Simulation summary

Calculations on GeCr2SiS6 (space group #146) with DFT-HSE06 (remark: not the ground state) yield a net magnetic moment μ of 0.60 Bohr magnetons per atom.
With revTPSS, we obtain for FeNi2 (space group Cmmm) a net magnetic moment μ of 1.38 Bohr magnetons per atom. When FeNi2 (alloy, Fm-3m) is measured, the saturation moment per atom is 1.444 μB (2 K, SQUID).
Calculations on beta-MnO2 with DFT-PBEsol (remark: not the ground state) yield a net magnetic moment μ of 0.99 Bohr magnetons per atom.
With DFT-PBEsol, we obtain for Al2NiTi (space group #225) (at 4.5 GPa) (remark: doubtful) a net magnetic moment μ of 0.05 Bohr magnetons per atom.